Computed values

We ran r2SCAN+rVV10 on AsVSe4 (space group P-6m2) and found that its cell volume per atom is 21.8 Å3/atom.

We ran DFT-PBE on 4H-carborundum and found that its min. optical phonon freq. at Γ (imag. as negative) is 190.7 cm⁻¹ and its mean clamped-ion dielectric constant is 7.101. When it is measured, the electronic permittivity is 6.78 (4-layer polytype, along c, fit to measured refractive indices).

When Ge$_{3}$HfO$_{8}$ (space group No. 71) is calculated with PW91, the computed energy band gap is 1.68 eV.

When lonsdaleite elemental silicon (uniaxial [0001] strain of +2.4%) is calculated with modified Tersoff (force field), the min. optical phonon freq. at Γ (imag. as negative) is 206.7 cm⁻¹.

We ran HSE06@PBE on a sheet of Zr4SSe7 (-1.5% biaxial strain in its plane) and found that its CBM depth below vacuum is 4.79 eV.

We ran DFT-PBE on W (wolfram) and found that its B$_{0}$ is 305 GPa. When it is measured, the bulk modulus is 312 GPa.

We ran GFN1-xTB (tight binding) on Ge5Si (space group P3m1) (+1.5% biaxial strain in the (11-20) plane) and found that its energy relative to the unstrained structure is 4.451 meV/atom and its mean in-plane normal stress in the tension-positive convention is 1.906 GPa.

We ran DFT-PBE on Fe2CSe (space group Pmc21) (on the lattice of Fe2CTe) and found that its magnetic moment per atom is 0.50 Bohr magnetons per atom.

We ran PET-OMat-S (machine-learned potential) on Ge$_{3}$PbSe$_{4}$ (space group No. 8) and found that its cell volume per atom is 25.9 Å3/atom.

We ran PBE+D3(BJ) on SbSe$_{2}$Te$_{2}$V (space group No. 10) and found that its heat of formation is -0.28 eV per atom.

We ran HSE06+D3(BJ) on ordered AlP$_{0.5}$Sb$_{0.5}$ (space group No. 160) and found that its computed minimum direct band gap is 1.017 eV.

When Co2PtPd3Ni6 (space group Pmm2) is calculated with DFT-PBE, the density of states within about 0.4 eV of the Fermi energy is 1.430 states/eV per atom, the spin polarization near E$_{F}$ is -67.36 % and the maximum local spin moment is 1.935 μ_B.

When Ta$_{3}$W$_{2}$ (space group No. 69) (uniaxial [100] strain of -2%) is calculated with PET-OMAD-S (machine-learned potential), the cell volume per atom is 16.7 Å3/atom.

When GeInPd$_{2}$ (space group No. 21) (under an applied pressure of 2.5 GPa) is calculated with DFT-r2SCAN, the cell volume per atom is 17.0 Å3/atom.

We ran DFT-PBE on AuNaO (space group No. 123) (remark: doubtful) and found that its lattice constant c is 4.118 Å and its mean distance d$_{avg}$ of the 2 nearest atoms from the Au site is 2.059 Å.

When GeHf$_{2}$Si$_{3}$Zr$_{2}$ (space group No. 6) (-2.4% equibiaxial strain in (001)) is calculated with DFT-PBE, the density of states within about 0.2 eV of the Fermi energy is 0.266 states/eV per atom.

When CdFeO$_{2}$ (space group No. 123) is calculated with DFT-PBEsol, the heat of formation is -0.94 eV per atom.

When InGa3SeS3 (space group P3m1) (-2% uniaxial strain along [0001]) is calculated with PBE+D3(BJ) (remark: doubtful), the mean clamped-ion dielectric constant is 7.256.

When BiK$_{2}$NbO$_{6}$ (space group No. 225) is calculated with HSE06@PBE, the computed energy band gap is 2.17 eV.

When NbSiAs (space group P4/nmm) is calculated with DFT-PBE, the heat of formation is -0.61 eV per atom.

We ran RPBE on Al$_{3}$As$_{2}$In$_{2}$P$_{3}$ (space group No. 160) (+0.8% equibiaxial strain in (0001)) and found that its directionally averaged hole effective mass (harmonic mean) is 0.219 m_0, its energy relative to the unstrained structure is 1.364 meV/atom and its mean in-plane normal stress in the tension-positive convention is 1.089 GPa.

We ran DFT-PBE on MgO$_{6}$Sn$_{5}$ (space group No. 8) and found that its heat of formation is -1.45 eV per atom.

When TiSi2NbC4 (space group P3m1) is calculated with DFT-r2SCAN, the density of states within about 0.2 eV of the Fermi energy is 0.294 states/eV per atom.

We ran MACE-MPA-0 (machine-learned potential) on RhCoAs (space group Pnma) (+1.2% uniaxial strain along [010]) and found that its cell volume per atom is 13.2 Å3/atom. In experiments on unstrained RhCoAs (Pnma), the volume is 12.99 Å³/atom (diffraction).